DFT results

[Boltzmann equation in the hybrid HSE06, with Mg's mass set to 112.4] monoclinic MgCd2Te3 in Cc, temperature: 300, grain: 20, mass of: Mg, mass: 112.4: four-phonon scattering fraction for heat-carrying phonons at 300 K (BTE, HSE06, one element's mass changed) = 22.6 %, phonon mean free path at 50% cumulative lattice thermal conductivity at 300 K (BTE, HSE06, one element's mass changed) = 184.9 nm, κ_lat(300 K) along the a axis from the BTE with HSE06 force constants and mass substitution on one element = 5.80 W m-1 K-1, b-axis lattice thermal conductivity κ_lat at 300 K with mass substitution on one element (HSE06, phonon BTE) = 5.65 W m-1 K-1, lattice thermal conductivity along the c axis at 300 K (BTE, HSE06) with the atomic mass of one element altered = 6.09 W m-1 K-1, average lattice thermal conductivity at 300 K for a grain size of 20 nm (BTE, HSE06, atomic mass of one element changed) = 1.40 W m-1 K-1
[G0W0 from r2SCAN] orthorhombic barium silicide, start: r²SCAN: minimum over k of E_c(k) − E_v(k) in r2SCAN-based G0W0 = 1.57 eV, E_g,dir − E_g (G0W0 on r2SCAN) = 0.13 eV [experiment: BaSi2 (Pnma): smallest direct gap = 1.39 eV (film, 500 nm, 295 K, direct absorption edge from photocurrent spectrum)]
[DFT-r2SCAN] luzonite-type In0.25Ga0.75P: ρ = 4.31 g cm⁻³, signed distance to the hull of all other phases (positive above) = 25 meV atom⁻¹, cohesive energy = 3.52 eV per atom
[DFT-r2SCAN] orthorhombic Sc2Mg3Ni2 in Cmmm: average volume per atom = 19.1 Å^3/atom
[DFT-r2SCAN] tetragonal MgCdZn2Te4 in I-4: magnetic moment per atom = 0.00 μB/atom
[r2SCAN+rVV10] In4SbTe3 in I4/mmm, (001) surface: specific surface energy = 0.41 J m⁻²
[r2SCAN+rVV10] trigonal K2SnAs2S6 in P-3: formation energy = -0.74 eV per atom
[vdW-DF-cx] orthorhombic LiSrAs in Pnma: ρ = 4.12 g cm⁻³, signed distance to the hull of all other phases (positive above) = -73 meV atom⁻¹